{"compound": "WMoO6", "space_group": "P21", "system": "-1.5% uniaxial strain along [010]", "method": "DFT (r2SCAN)", "calculated smallest direct gap [eV]": 1.555}
{"compound": "HF", "space_group": "Cmc2_1, no. 36", "method": "GLLB-SC", "calculated smallest direct gap [eV]": 14.06}
{"compound": "Sn2CdBaO6", "space_group": "R3, no. 146", "method": "HSE06@PBE", "calculated smallest direct gap [eV]": 2.816}
{"compound": "Zr2BiKO6", "space_group": "Pmm2, no. 25", "system": "at 10 GPa", "method": "HSE06@PBE", "calculated smallest direct gap [eV]": 5.180}
{"compound": "MgZn3Te4", "space_group": "I-42m", "system": "+1.6% uniaxial strain along [110]", "method": "DFT-PBEsol", "calculated smallest direct gap [eV]": 1.345, "experiment": "unstrained MgZn3Te4 (alloy, F-43m): band gap = 2.4 eV (UV-vis-NIR transmittance)"}
{"compound": "SnSiO4", "space_group": "Cmmm, no. 65", "system": "on the lattice of GeSiO4", "method": "DFT (LDA)", "calculated smallest direct gap [eV]": 4.273}
{"compound": "alpha-cristobalite GeO2", "space_group": "P4_12_12, no. 92", "method": "PBE+D3(BJ)", "calculated smallest direct gap [eV]": 3.132, "experiment": "GeO2 (rutile, P42/mnm): band gap = 4.68 eV"}
{"compound": "NbHfNO3", "space_group": "P2_1, no. 4", "system": "-1.5% biaxial strain in the (001) plane", "method": "hybrid DFT (HSE06)", "calculated smallest direct gap [eV]": 3.799}